DFT results

compound, symmetry, case, expt., method, result
Cu3Au-type SnNi3, -, -0.8% uniaxial strain along [001], "unstrained SnNi3 (P63/mmc): band gap = 0 eV (a metal, no gap)", HISS, calculated band gap 0.00 eV
AgZrHf, #107, -, -, DFT-PBEsol, density of states within about 0.2 eV of the Fermi level 0.517 states/eV per atom; mean Fermi velocity 4.403 10⁵ m/s; shear modulus (Hill average) 49.40 GPa; Young's modulus (Hill average) 130.1 GPa; elastic constant C11 183.8 GPa; elastic constant C12 65.01 GPa